When BaCr2F8 [I422] is calculated with PBE+U, the cell parameter a is 5.210 Å and the lattice constant c is 12.49 Å.

We ran rev-vdW-DF2 on W2S3Te [P3m1] (+0.5% uniaxial strain along [1-100]) and found that its mean lateral strain ε_lat is -0.090 %.

When B2 ZnAg is calculated with PBEsol, the volume per atom is 15.1 Å3/atom. Experiment gives ZnAg (Pm-3m) a volume of 15.72 Å³/atom (diffraction).

We ran PBEsol on a 2D sheet of TiSnS2Se2 and found that its average nearest-neighbor distance ⟨d_NN⟩ is 2.480 Å, its separation of the outermost nuclei along the surface normal is 3.650 Å, its cell parameter a is 3.545 Å, its cell length b is 6.363 Å and its mean bond length between the Sn site and its 6 nearest neighbours is 2.730 Å.

We ran r2SCAN on alpha-elemental tantalum ((110) plane strained biaxially by +1.5%) and found that its volumetric mass density is 16.38 g cm⁻³, its average nearest-neighbor distance ⟨d_NN⟩ is 2.848 Å, its minimum first-shell distance around Ta is 2.848 Å, its maximum first-shell Ta–neighbour separation r_max is 2.908 Å and its strain component in the direction normal to (110) is -1.636 %. Experiment gives unstrained Ta (Im-3m) a density of 16600 kg/m³, or 16.6 g/cm³ (at STP).

We ran PBEsol on Pb2HfSnO6 [I4mm] (on the lattice of Pb2HfTiO6) (remark: without LO-TO splitting) and found that its highest phonon wavenumber at q = 0 (without LO–TO splitting) is 875 cm^-1.

When ordered Ge0.125Si0.875C [P3m1] is calculated with SevenNet-l3i5 (machine-learned potential), the formation energy from the elements is -0.18 eV atom⁻¹.

We ran HSE06 on tetragonal PbTiO3 [P4mm] (+2.4% uniaxial strain along [110]) and found that its calculated electronic band gap is 2.84 eV.

When Bi2Se [P-3m1] (uniaxially strained by +3.6% along [11-20]) is calculated with GFN1-xTB (tight binding) (remark: doubtful: it relaxed to a cell whose proportions differ from the given one's by over 8%), the strain-induced change in total energy is -1.532 meV per atom and the longitudinal stress in uniaxial tension (+) or compression (−) is 1.242 GPa.

We ran LDA (VWN) on a 2D sheet of CaZnBr4 and found that its calculated smallest direct gap is 3.251 eV.

We ran r2SCAN on Ta4Ru2N3 [C2/m] ((001) plane strained biaxially by -0.75%) and found that its volume per atom is 12.7 Å3/atom.

We ran LDA on GeSi3C3Sn [Pm] ((010) plane strained biaxially by -1.6%) and found that its maximum first-shell Ge–neighbour separation r_max is 2.286 Å and its strain component in the direction normal to (010) is 1.181 %.

When ordered Ge0.25Si0.75 [P3m1] is calculated with GFN1-xTB (tight binding), the directional harmonic mean hole mass ⟨1/m_h*⟩⁻¹ is 0.320 m_e.

We ran MACE-MPA-0 (machine-learned potential) on wurtzite indium monoantimonide [P63mc] (pressure: 0.5 GPa) and found that its bulk modulus K is 42 GPa. As measured, InSb (zincblende, F-43m) at ambient pressure has a bulk modulus of 47 GPa.

We ran rev-vdW-DF2 on TiPtSe2Te2 [P-3m1] (pressure: 1 GPa) and found that its D(E) averaged from about 0.2 eV below to about 0.2 eV above E_F is 0.590 states/eV per atom, its spin polarization near the Fermi level is 41.79 % and its largest atomic spin magnetic moment is 0.280 Bohr magnetons.

When Pb2InNbO6 (PIN) [P4/mmm] (with the lattice vectors of Pb2InVO6) is calculated with LDA, the average nearest-neighbor distance ⟨d_NN⟩ is 2.087 Å and the mean bond length between the Nb site and its 6 nearest neighbours is 1.949 Å.

We ran LDA on ordered Sn0.5Ge0.5O2 [Cmmm] ((001) plane strained biaxially by -1%) and found that its strain-induced change in total energy is 2.344 meV per atom and its average in-plane stress (σ_xx + σ_yy)/2 (tensile > 0) is -3.715 GPa.

When HfZrTi4N6 [P3m1] is calculated with PET-OMat-S (machine-learned potential) (remark: without LO-TO splitting), the highest phonon wavenumber at q = 0 (without LO–TO splitting) is 558 cm^-1.

We ran LAK on AlBNSb [Cm] (-2.25% axial strain along [010] at fixed cross-section) and found that its D(E) averaged from about 0.2 eV below to about 0.2 eV above E_F is 0.248 states/eV per atom.

We ran HSE06@PBE on NaP2BiSe6 [P21] (+1% biaxial strain in the (001) plane) and found that its calculated electronic band gap is 2.45 eV.

When Cu2ZnHfSe4 [I-4] (uniaxially strained by +1% along [001]) is calculated with PBEsol, the volume per atom is 22.4 Å3/atom.

We ran SevenNet-l3i5 (machine-learned potential) on brookite titanium(IV) oxide (-1.5% axial strain along [010] at fixed cross-section) and found that its strain-induced change in total energy is 2.136 meV per atom and its longitudinal stress in uniaxial tension (+) or compression (−) is -4.153 GPa.

When ZnHfO3 [Cm] is calculated with PBEsol (remark: doubtful: it includes the strain energy of another functional's geometry), the formation energy from the elements is -2.59 eV atom⁻¹.

We ran SCAN on Ti3Nb2Ru5 [P2/m] (+1.6% axial strain along [100] at fixed cross-section) and found that its D(E) averaged from about 0.2 eV below to about 0.2 eV above E_F is 0.659 states/eV per atom.

When TiAgAl2 [P4/mmm] is calculated with SevenNet-0 (machine-learned potential), the polycrystalline shear modulus in the Voigt-Reuss-Hill approximation is 25.35 GPa, the VRH-averaged elastic modulus E is 69.37 GPa, the elastic modulus C11 is 114.3 GPa, the elastic modulus C12 is 63.60 GPa, the elastic modulus C13 is 79.62 GPa and the elastic modulus C33 is 119.7 GPa.

When KLaHf2Se6 [P4/mmm] is calculated with SevenNet-l3i5 (machine-learned potential), the formation energy from the elements is -1.36 eV atom⁻¹.

When Mo2Ti2CN3 [R3m] is calculated with rVV10, the calculated electronic band gap is 0.00 eV.

When Pb6S3SeTe2 [C2/m] (uniaxially strained by +0.8% along [100]) is calculated with PBE, the cell parameter a is 14.72 Å, the cell length b is 4.388 Å, the lattice constant c is 12.47 Å, the volumetric mass density is 7.645 g cm⁻³, the average nearest-neighbor distance ⟨d_NN⟩ is 3.057 Å and the minimum first-shell distance around Te is 3.223 Å.

When Cs5Sr2Bi3 [I4/mmm] is calculated with r2SCAN, the formation energy from the elements is -0.70 eV atom⁻¹.

When InScN2 [P4/mmm] is calculated with PBE, the bulk modulus K is 177 GPa.

When KMgSb [P4/nmm] ((001) plane strained biaxially by -3%) is calculated with PBEsol, the calculated electronic band gap is 1.46 eV.

We ran optB86b-vdW on ordered Sn0.1Si0.4Ge0.5 [I-4] (uniaxially strained by +0.5% along [001]) and found that its calculated electronic band gap is 0.52 eV.